Simulation summary

Within a hybrid's calculation of manganese's light (HSE06 ΔSCF on r²SCAN+U's structure, scaled to measurement), MgInAlO4 [C2/m] is found to have a ²E → ⁴A₂ transition energy of Mn⁴⁺ of 1.97 eV.

Within r²SCAN, the hydrogen interstitial in NiErB4 [Pbam, orthorhombic] (remark: 4f moments left out) is found to have a H binding energy (one added atom) of -1.01 eV, a V(host + one H atom) − V(host) of 2.4 Å³ and a net cell magnetic moment change ΔM for one added H atom of 0.00 μB.

Within r²SCAN, Ni4YKAs4 [P4/mmm, tetragonal] is found to have a density ρ of 6.09 g/cm^3, an atomization energy per atom of 4.13 eV per atom and a density of states at the Fermi level of 0.49 per eV per atom.

the (111) Be2Au surface [Fd-3m, cubic] (alternative termination) was studied in PBE, where its specific surface energy equals 1.50 J m-2.

ZnPb7I16 [Cm, monoclinic] (non-spin-polarized) was studied in rev-vdW-DF2, where its E_f equals -0.60 eV per atom.

Ni4ThLa [P4/nmm, tetragonal] was studied in r²SCAN, where its magnetic moment equals 0.00 μB/atom.

the (0001) Hf2FrN3 surface [P-3m1, trigonal] (alternative termination) was studied in r²SCAN+rVV10 (remark: may be polar), where its specific surface energy equals 1.95 J m-2.

Mg3TeO6 [R-3, rhombohedral] was studied in r²SCAN, where its atomic volume equals 11.0 Å³ per atom.

Pt3LiP [P-62m, hexagonal] was studied in r²SCAN, where its density ρ equals 13.32 g/cm^3, its signed distance to the hull of all other phases (positive above) equals 36 meV/atom, its atomization energy per atom equals 4.98 eV per atom and its density of states at the Fermi level equals 0.31 per eV per atom.

Within PBE, the (0001) Nb3S7 surface [P-6, hexagonal] is found to have a specific surface energy of 0.03 J m-2.

Within r²SCAN+rVV10, MgBa2TeO6 [Fm-3m, cubic] is found to have an E_f of -2.61 eV per atom.

Within r²SCAN+rVV10, Al2Ba3Si2H4 [R-3m, rhombohedral] is found to have an E_f of -0.57 eV per atom.

CsCl-type CsBr [Pm-3m, cubic] was studied in r²SCAN+rVV10, where its density ρ equals 4.57 g/cm^3, its signed distance to the hull of all other phases (positive above) equals -334 meV/atom and its atomization energy per atom equals 3.19 eV per atom. In experiments on it, the density is 4.43 g/cm³ (initial density of shock specimen) and the cohesive energy is 591 kJ/mol (heats of formation).

AuBaSi [Pmmm, orthorhombic] was studied in r²SCAN, where its atomic volume equals 27.4 Å³ per atom.

La3SrSb2 [P4/nmm, tetragonal] was studied in PBE, where its magnetic moment equals 0.00 μB/atom.

Within PBEsol, GaN: GaN with 1 Mg, 2 O and 1 H added, and 1 N removed, in charge state −2, structure 14b570 is found to have an energy relative to the starting structure of -1.07 eV.

WS2 (dopant: Nb, doping density: 10^20.45/cm³, growth: 1100 °C at anion share 0.9) was studied in HSE06 defect energies with mass action, where its base-10 logarithm of the hole concentration per cm³ equals 20.45 and its supersaturation Δμ equals -0.167 eV.

Within r²SCAN, monoclinic AlGaO3 is found to have a modulus of rigidity of 95 GPa and a Young's modulus of 246 GPa.

Ru2NdP2 [I4/mmm, tetragonal] was studied in r²SCAN, where its E_f equals -1.11 eV per atom.

Within r²SCAN, Na3SiS3F [R3m, rhombohedral] is found to have a magnetic moment of 0.00 μB/atom.

a 2H-AlGaN2 layer (20 µm, 2.2e16 cm⁻³ doping) was studied in Golden-rule ionisation rates on PBE orbitals with energies corrected to HSE06, where its impact ionisation threshold for holes equals 5.57 eV.

The (100) surface of SrPd3 [Pm-3m] was studied in PBE, where its specific surface energy equals 0.60 J m-2.

TcCuO4 [P-43m, cubic] was studied in DD-r²SCANH with spin-orbit coupling, where its DD-r2SCANH minimum direct gap minus fundamental gap equals 0.07 eV.

Within PBE, the (0001) Pa6Cs2As9 surface [P-31m, trigonal] (alternative termination) is found to have a specific surface energy of 0.42 J m-2.